TlScF4 (P4/mmm), +3% uniaxial strain along [001]
functional: r2SCAN
energy relative to the unstrained structure: 2.531 meV atom⁻¹
axial stress under uniaxial loading (tensile positive): 1.862 GPa

Fe3TlTe3 (P63/m)
functional: TPSS
D(E) averaged from about 0.4 eV below to about 0.4 eV above E_F: 0.604 states/eV per atom
near-E_F spin polarization: 39.46 %
largest atomic spin magnetic moment: 2.128 Bohr magnetons

O6ReW (#51), +3% uniaxial strain along [100]
functional: PBEsol
D(E) averaged from about 0.4 eV below to about 0.4 eV above E_F: 0.137 states/eV per atom
axial stress under uniaxial loading (tensile positive): 7.069 GPa

HfTiS2Se2, sheet, +2% biaxial strain in its plane
functional: PBE
electron affinity: 5.53 eV

LiNbO3 (#161), at 12 GPa
functional: MACE-MPA-0 (machine-learned potential)
cell volume per atom: 10.1 Å^3/atom
lab value: LiNbO3 (R3c) at ambient pressure: volume = 10.62 Å³/atom (293 K, diffraction)

Al2As3Ga (#156), +0.8% uniaxial strain along [1-100]
functional: PET-OMAD-S+D3(BJ) (machine-learned potential)
cell volume per atom: 22.3 Å^3/atom

CrNb2O6 (#136)
functional: PBE+U
length of lattice vector a: 4.781 Å
c-axis lattice parameter: 9.272 Å

SnGeSi6 (Cm)
functional: GFN1-xTB (tight binding)
cell volume per atom: 23.3 Å^3/atom

Zn5Se2Te3 (R3m)
functional: SevenNet-0+D3(BJ) (machine-learned potential)
cell volume per atom: 25.9 Å^3/atom

SiSn (Fm-3m)
functional: PBEsol
bulk modulus B: 75 GPa

B6Ba2CdO12 (#148)
functional: PBEsol
heat of formation: -2.56 eV/atom

Co8Nb2TaTi (#156)
functional: PBE
magnetic moment per atom: 0.25 μB/atom

MnAu2 (I4/mmm), +0.8% biaxial strain in the (001) plane
functional: rSCAN
calculated band gap E_g: 0.00 eV

MnFe3 (P-6m2)
functional: LDA
heat of formation: -0.17 eV/atom

Be3O4Pb (#190)
functional: PBEsol
cell volume per atom: 10.3 Å^3/atom

AsGa2P2SbTl2 (#25)
functional: MS2
D(E) averaged from about 0.2 eV below to about 0.2 eV above E_F: 0.062 states/eV per atom